Simulation summary

Calculations on Be2Mg2STe3 in Pmm2 with PET-MAD-S 1.6 (machine-learned potential) (remark: without LO-TO splitting) yield an ω_max(Γ) of 493 1/cm.

Calculations on Cd2V2O7 in C2/m, No. 12 with r2SCAN (remark: without LO-TO splitting) yield an ω_max(Γ) of 933 1/cm.

With PBEsol, we obtain for Ag3Sb in Pmmn (+2.25% biaxial strain in the (010) plane) (remark: without LO-TO splitting) an ω_max(Γ) of 150 1/cm.

With r2SCAN+D3(BJ)-ATM, we obtain for LaNbO4 in F-43m (remark: without LO-TO splitting) an ω_max(Γ) of 932 1/cm. Measurements on LaNbO4 (C2/c) find a highest zone-centre phonon of 803 cm⁻¹ (at room temperature, by Raman spectroscopy, on a polycrystal).

Calculations on Ga2AlAsSb2 in I-4m2 (-2% uniaxial strain along [110]) with r2SCAN (remark: without LO-TO splitting) yield an ω_max(Γ) of 278 1/cm.

Calculations on MgHgO2 in R-3m with vdW-DF-C09 (remark: without LO-TO splitting) yield an ω_max(Γ) of 653 1/cm.

Calculations on HfCrAg in P4/nmm, No. 129 (with the lattice vectors of HfNbAg) with r2SCAN (remark: without LO-TO splitting) yield an ω_max(Γ) of 266 1/cm.

With PET-MAD-S 1.6+D3(BJ) (machine-learned potential), we obtain for C2Br4S2 in P2_1/c, No. 14 (remark: doubtful: it relaxed to a cell whose proportions differ from the given one's by over 8%; without LO-TO splitting) an ω_max(Γ) of 808 1/cm.

Calculations on ScAgO2 in P63/mmc (at 12 GPa) with PET-OMAD-S (machine-learned potential) (remark: without LO-TO splitting) yield an ω_max(Γ) of 738 1/cm.

Calculations on Mn3N in P-6m2, No. 187 with r2SCAN (remark: without LO-TO splitting) yield an ω_max(Γ) of 591 1/cm.

Calculations on Cu2Co2PtNi in P4/mmm, No. 123 with PBEsol (remark: without LO-TO splitting) yield an ω_max(Γ) of 280 1/cm.

Calculations on AgBiSTe in R3m, No. 160 with r2SCAN (remark: without LO-TO splitting) yield an ω_max(Γ) of 183 1/cm.

With PBEsol, we obtain for CsKH4N2 in Pm (remark: without LO-TO splitting) an ω_max(Γ) of 3361 1/cm.

With PBEsol, we obtain for YInO3 in Pnma (+1.6% biaxial strain in the (010) plane) (remark: without LO-TO splitting) an ω_max(Γ) of 582 1/cm. In the lab, unstrained YInO3 (P63cm) shows a highest zone-centre phonon of 611 cm⁻¹ (powder, 295 K, Raman).

Calculations on BaPdIn in P-6m2, No. 187 with HSE06 (remark: without LO-TO splitting) yield an ω_max(Γ) of 144 1/cm.

Calculations on CrFe4Pd in F-43m, No. 216 with HSE06 (remark: without LO-TO splitting) yield an ω_max(Γ) of 363 1/cm.

With PET-OMat-S (machine-learned potential), we obtain for SrZrAg2 in P4/mmm, No. 123 (remark: without LO-TO splitting) an ω_max(Γ) of 137 1/cm.

Calculations on Zn7Se2Te5 in R3m with r2SCAN (remark: without LO-TO splitting) yield an ω_max(Γ) of 228 1/cm.

Calculations on 1T-VSe2 (uniaxial [0001] strain of -1%) with HSE06+D3(BJ) (remark: without LO-TO splitting) yield an ω_max(Γ) of 353 1/cm.

With PET-OMat-S (machine-learned potential), we obtain for BaRhIrGa2 in I-4m2, No. 119 (remark: without LO-TO splitting) an ω_max(Γ) of 236 1/cm.

With rVV10, we obtain for SnPtS2Te2 in P3m1, No. 156 ((0001) in-plane biaxial strain of +2%) (remark: without LO-TO splitting) an ω_max(Γ) of 239 1/cm.

With rVV10, we obtain for CoI3 in R-3, No. 148 (pressurized to 1.5 GPa) (remark: without LO-TO splitting) an ω_max(Γ) of 228 1/cm.

With r2SCAN, we obtain for Ta10VMo in C2/m, No. 12 (remark: without LO-TO splitting) an ω_max(Γ) of 228 1/cm.

With PBEsol, we obtain for ZrNbMoN3 in P-3m1, No. 164 (remark: without LO-TO splitting) an ω_max(Γ) of 658 1/cm.

With r2SCAN, we obtain for Ir2Ag5 in C2/m (remark: without LO-TO splitting) an ω_max(Γ) of 192 1/cm.

With HSE06, we obtain for EuAgTeF in P4/nmm, No. 129 (remark: without LO-TO splitting) an ω_max(Γ) of 251 1/cm.

With HSE06, we obtain for Sc2RuIn in P4/mmm, No. 123 (pressurized to 6 GPa) (remark: without LO-TO splitting) an ω_max(Γ) of 329 1/cm.

Calculations on Ga7As3Sb4 in R3m with r2SCAN (remark: without LO-TO splitting) yield an ω_max(Γ) of 258 1/cm.

Calculations on CaLaPdCu in Amm2 with SevenNet-0 (machine-learned potential) (remark: without LO-TO splitting) yield an ω_max(Γ) of 144 1/cm.

Calculations on Cs3At2IBr3Cl3 in Cm, No. 8 (with the lattice vectors of Fr3At2IBr3Cl3) with PBEsol (remark: without LO-TO splitting) yield an ω_max(Γ) of 239 1/cm.

With SevenNet-l3i5 (machine-learned potential), we obtain for RbAsCl3F in P1, No. 1 (remark: doubtful: it relaxed to a cell whose proportions differ from the given one's by over 8%; without LO-TO splitting) an ω_max(Γ) of 545 1/cm.

With PET-OMat-S (machine-learned potential), we obtain for W3NbC4 in P-6m2, No. 187 (remark: without LO-TO splitting) an ω_max(Γ) of 739 1/cm.